compound, symmetry, case, experiment, method, remark, volume [Å^3/atom]
NbV2Se4Te2, "P3m1, no. 156", NM calculation, -, rev-vdW-DF2, -, 22
ordered RuPSe0.5S0.5, "P-1, no. 2", "P-1 configuration, 57% heteroatomic pairs", -, PBEsol, -, 15
WCu3, "Fm-3m, no. 225", "biaxial ε_∥ = -2.4%, (001) plane", -, PBEsol, -, 12
Pu2O2Te, "P-3m1, no. 164", -, -, PBEsol, -, 19
KScTe2, "P6_3/mmc, no. 194", -, -, PBEsol, -, 31
BaBiO3, Pm-3m, at 2 GPa, BaBiO3 (C2/m) at ambient pressure: volume 16.51 Å³/atom (diffraction), r2SCAN, -, 16
TiMoCo, "Imm2, no. 44", -, -, r2SCAN, -, 14
NiGaSe2, "P-4m2, no. 115", at a pressure of 3 GPa, -, r2SCAN, -, 20
KInF3, "R3, no. 146", -, -, r2SCAN, -, 19
ordered Ga0.5Al0.5P0.5As0.5, "Pmm2, no. 25", -, -, r2SCAN, -, 22
Zr2NbSe3Te3, "P3m1, no. 156", -, -, r2SCAN+rVV10, -, 27
CsHgGaF6, "P312, no. 149", -, -, PET-MAD-S 1.6 (machine-learned potential), -, 20
BaEuIrZn6, "P3m1, no. 156", -, -, HSE06, -, 21
ordered Hf0.5Ti0.5MoN, "Pm, no. 6", -, -, r2SCAN, -, 13
Ti2Sn, "P6_3/mmc, no. 194", "biaxial ε_∥ = +1.2%, (10-10) plane", unstrained Ti2Sn (P63/mmc): volume 17.81 Å³/atom (diffraction), r2SCAN, -, 18
Pb4H6Cl10Si4, "P-1, no. 2", -, -, r2SCAN+D3(BJ), -, 26
BaCa2NP, P4/mmm, -, -, PBEsol, -, 24
InGa4N2As3, "R3m, no. 160", -, -, N12, -, 19
C14H24Ge2, "C2/m, no. 12", -, -, PET-MAD-S 1.6+D3(BJ) (machine-learned potential), -, 10
Kr, "Fm-3m, no. 225", at a pressure of 4 GPa, -, PET-OMat-S+D3(BJ) (machine-learned potential), -, 35
KSmSe2, "R-3m, no. 166", "ε_[11-20] = +1%, uniaxial", -, PET-OMat-S (machine-learned potential), -, 31
Ba2InBi5, "I4mm, no. 107", -, -, PBEsol, -, 32
CuCoSe2, "P-4m2, no. 115", -, -, rVV10, not the ground state, 20
La2NiGa4Ge2, I4/mmm, -, -, vdW-DF2, -, 24